First-principles data

Formula; Space group; System; Method; Remark; Result; measured
HfS3; P21/m; +3% strain applied along the [010] axis; HSE06+D3; -; "lattice constant a 5.051 Å; lattice constant b 3.685 Å; lattice constant c 9.044 Å; density 5.459 g/cm³; mean distance to the nearest neighbour 2.321 Å; shortest distance from Hf to its first shell of neighbours 2.589 Å"; "HfS3 (P21/m): a = 5.092, b = 3.595, c = 8.967 Å (diffraction, on the paper's own axes); unstrained HfS3 (P21/m): density = 5.7 g/cm³"
Co4P4Se3S; R3; -; r²SCAN; -; "mean electronic relative permittivity 18.66; long-wavelength refractive index (mean over directions) 4.319"; -
Mg2LiGaS4; I-42m; -; GGA-PBEsol; without LO-TO splitting; highest zone-center phonon frequency 353 cm⁻¹; -
RbBaHgBi; F-43m; -; PET-MAD-S 1.6 (machine-learned potential); -; volume 40 Å³ per atom; -
Na2PbGeSe4; Cm; -; BLYP; -; mean electron effective mass 0.38 electron masses; -
In3GaSe2S2; R3m; +1% biaxial strain in the (0001) plane; HSE06+D3(BJ); without LO-TO splitting; highest zone-center phonon frequency 295 cm⁻¹; -
CsRbTeF6; P3; +1% biaxial strain in the (0001) plane; r²SCAN; -; static dielectric constant 8; -
zinc-blende AlAs; F-43m; -0.75% biaxial strain in the (110) plane; GFN1-xTB (tight binding); -; volume 22 Å³ per atom; unstrained AlAs (F-43m): volume = 22.67 Å³/atom (diffraction)
TiTa2Mn3; P4/mmm; -; GGA-PBEsol; -; "elastic constant C13 126.9 GPa; elastic constant C33 436.8 GPa; elastic constant C44 69.05 GPa; largest spin moment on one atom 0.184 μB; Poisson's ratio (Hill average) 0.316; longitudinal speed of sound in a polycrystal 5.567 km/s"; -
Co2N; Pnnm; under +1.8% shear between [001] and [100]; PBEsol+DMFT; -; theoretical band gap 0.0 eV; -
La2Al2SeS3; Pm; -; GGA-PBEsol; doubtful; static dielectric constant 35; -
CaSn5Te6; C2/m; -; GGA-PBEsol; without LO-TO splitting; highest zone-center phonon frequency 167 cm⁻¹; -
KZnAs; P63/mmc; -; r²SCAN+D3(BJ); -; volume 25 Å³ per atom; volume = 26.43 Å³/atom (diffraction)
GeSiO4; P2/c; -; r²SCAN; -; volume 8 Å³ per atom; -
wolframite-type InVO4; -; -; HSE; -; theoretical band gap 3.0 eV; -
RbKAuAs; P21/m; biaxial ε∥ = -1.5%, (010) plane; GGA-PBEsol; doubtful; static dielectric constant 13; -